AgCu2In2Ni (space group P-6m2)
functional: rSCAN
electronic DOS in a window of about ±0.2 eV centered on the Fermi energy: 0.311 states/eV per atom

MoRh5 (space group Cm)
functional: PBEsol
electronic DOS in a window of about ±0.2 eV centered on the Fermi energy: 1.089 states/eV per atom

NaCl-type InP
functional: PBEsol
electronic DOS in a window of about ±0.2 eV centered on the Fermi energy: 0.529 states/eV per atom
Fermi velocity averaged over the Fermi surface: 7.428 10⁵ m/s

AuNaS2 (space group Fdd2), in the unit cell of NaBiS2
functional: PBE
electronic DOS in a window of about ±0.2 eV centered on the Fermi energy: 0.362 states/eV per atom

NbO6Pb2Zr (space group R3m)
functional: LAK
electronic DOS in a window of about ±0.2 eV centered on the Fermi energy: 0.372 states/eV per atom

Se4SnZr, ultrathin sheet, uniaxial strain εyy = +1%, y in-plane and ⊥ shortest lattice vector
functional: PBE
electronic DOS in a window of about ±0.2 eV centered on the Fermi energy: 0.194 states/eV per atom

MnAuSb (space group F-43m), on the lattice of MnPtSb
functional: r2SCAN
electronic DOS in a window of about ±0.2 eV centered on the Fermi energy: 0.262 states/eV per atom
Fermi velocity averaged over the Fermi surface: 5.578 10⁵ m/s
degree of spin polarisation around EF: -32.28 %
largest atomic spin magnetic moment: 4.285 μB
observed: unstrained MnAuSb (F-43m): ordered moment 4.2 μB (for Mn)

I6TiV (space group P-31m), +1% [0001] uniaxial strain
functional: LDA (VWN)
electronic DOS in a window of about ±0.2 eV centered on the Fermi energy: 0.739 states/eV per atom
degree of spin polarisation around EF: 65.94 %
largest atomic spin magnetic moment: 2.079 μB

N5Ta2Ti2V (space group I4mm)
functional: RPBE
electronic DOS in a window of about ±0.2 eV centered on the Fermi energy: 0.497 states/eV per atom

ordered Zr0.5Ti0.5WSi2 (space group Pmm2), at a pressure of 4 GPa
functional: r2SCAN
electronic DOS in a window of about ±0.2 eV centered on the Fermi energy: 0.380 states/eV per atom

SiZr (space group Cmmm)
functional: PBE
electronic DOS in a window of about ±0.2 eV centered on the Fermi energy: 0.467 states/eV per atom

Se2Ta (space group P6_3/mmc)
functional: vdW-DF-C09
electronic DOS in a window of about ±0.2 eV centered on the Fermi energy: 0.838 states/eV per atom

AsCo2KSb (space group I4mm), -2.25% [001] uniaxial strain
functional: PBEsol
electronic DOS in a window of about ±0.2 eV centered on the Fermi energy: 0.447 states/eV per atom
strain energy: 1.284 meV per atom
stress along the uniaxial loading direction (positive for tension): -0.819 GPa

ZrVN2 (space group P4/mmm)
functional: PBEsol
electronic DOS in a window of about ±0.2 eV centered on the Fermi energy: 0.749 states/eV per atom
Fermi velocity averaged over the Fermi surface: 4.199 10⁵ m/s

Fe2InO4 (space group R-3m)
functional: vdW-DF-C09
electronic DOS in a window of about ±0.2 eV centered on the Fermi energy: 0.536 states/eV per atom
degree of spin polarisation around EF: -88.80 %
largest atomic spin magnetic moment: 3.844 μB

Ti4CN3 (space group C2/m), +2.25% biaxial strain in the (001) plane
functional: MS2
electronic DOS in a window of about ±0.2 eV centered on the Fermi energy: 0.372 states/eV per atom